{"compound": "ZrTiNbN3", "space_group": "Imm2", "system": "-0.8% biaxial strain in the (001) plane", "method": "RPBE", "atomic volume [Å³ per atom]": 11.0}
{"compound": "SnSi2Ge3", "space_group": "Imm2", "method": "optB88-vdW", "Voigt–Reuss–Hill shear modulus [GPa]": 44.84, "Young's modulus (Voigt–Reuss–Hill average) [GPa]": 107.6, "Poisson's ratio (Voigt–Reuss–Hill average)": 0.200, "theoretical Vickers hardness (H_v, empirical model) [GPa]": 6.770, "polycrystalline longitudinal elastic wave velocity v_l [km/s]": 5.190, "polycrystalline shear wave velocity [km/s]": 3.177}
{"compound": "Nb4Ta2AsP5", "space_group": "Cm", "method": "PET-MAD-S 1.6 (machine-learned potential)", "Voigt–Reuss–Hill shear modulus [GPa]": 98.00, "Young's modulus (Voigt–Reuss–Hill average) [GPa]": 245.9, "Poisson's ratio (Voigt–Reuss–Hill average)": 0.255, "polycrystalline longitudinal elastic wave velocity v_l [km/s]": 6.005, "polycrystalline shear wave velocity [km/s]": 3.445, "Debye temperature from elastic wave velocities [K]": 450.8}
{"compound": "NiPdGe2", "space_group": "Pmn21", "system": "uniaxially strained by +1% along [001]", "method": "MACE-MPA-0 (machine-learned potential)", "elastic strain energy [meV per atom]": 0.373, "uniaxial stress (tension positive) [GPa]": 0.795}
{"compound": "Zn2SSe", "space_group": "R3m", "method": "PBEsol", "total energy with respect to the P3m1 structure [meV per atom]": -1.08}
{"compound": "AlGa2ScO6", "space_group": "R3", "method": "PBE", "atomic volume [Å³ per atom]": 10.2}
{"compound": "AlGaO3", "space_group": "R32", "method": "HSE06@PBE", "computed minimum vertical band gap [eV]": 5.956, "lab value": "AlGaO3 (alloy, R-3c): band gap = 6.45 eV (film, XPS energy-loss onset)"}
{"compound": "Ge2PBr", "system": "2D sheet, isotropic in-plane strain of -1.2%", "method": "HSE06", "CBM depth below vacuum [eV]": 4.13}
{"compound": "zinc-blende titanium carbide", "space_group": "F-43m", "method": "MACE-MPA-0 (machine-learned potential)", "atomic volume [Å³ per atom]": 13.1, "lab value": "TiC (Fm-3m): volume = 10.13 Å³/atom (diffraction)"}
{"compound": "TiIn3O6", "space_group": "R3", "system": "+3.6% uniaxial strain along [11-20]", "method": "PBEsol", "atomic volume [Å³ per atom]": 12.4}
{"compound": "B3Al2Sb5", "space_group": "I-4m2", "system": "-1% biaxial strain in the (001) plane", "method": "PBE", "atomic volume [Å³ per atom]": 22.5}
{"compound": "cubic perovskite barium titanate", "system": "(001)-plane biaxial strain: +2.4%", "method": "rigid-ion Morse (force field)", "elastic strain energy [meV per atom]": 8.915, "⟨σ_∥⟩ (tension positive) [GPa]": 4.492}